Crystal  Symmetry  Case  Method  Remark  Highest optical phonon frequency at Γ [cm⁻¹]  lab value
LaMg6Ca  #187  -  BEEF-vdW  without LO-TO splitting  214  -
C18H12N6NiS4  #2  pressure: 2 GPa  r²SCAN+D3(BJ)  without LO-TO splitting  3398  -
MnRh2Se6  #12  -  PET-OMat-S (machine-learned potential)  without LO-TO splitting  285  -
alpha-KrF2  I4/mmm  at 2 GPa  SevenNet-l3i5+D3(BJ) (machine-learned potential)  without LO-TO splitting  479  -
Ru2ZrN  #129  -  PBEsol  without LO-TO splitting  578  -
BiCaBaBr  #166  -  SevenNet-0 (machine-learned potential)  without LO-TO splitting  154  -
CO2  #136  pressure: 2 GPa  PET-MAD-S 1.6+D3(BJ) (machine-learned potential)  without LO-TO splitting  2293  CO2 (alpha-CO2 (cubic), Pa-3): highest zone-centre phonon = 2344 cm⁻¹ (film, 65 K, infrared transmission spectroscopy)
BaTeCl6  C2  -  r2SCAN  without LO-TO splitting  308  -
TiSc2SbO6  #146  -  MACE-MPA-0 (machine-learned potential)  without LO-TO splitting  569  -
Ni3Pt3Fe  #160  -  EAM (force field)  without LO-TO splitting  286  -
NiPtFe2N  #123  -  rVV10  without LO-TO splitting  565  -
Pd8Cu  I4/mmm  -  MACE-MPA-0 (machine-learned potential)  without LO-TO splitting  184  -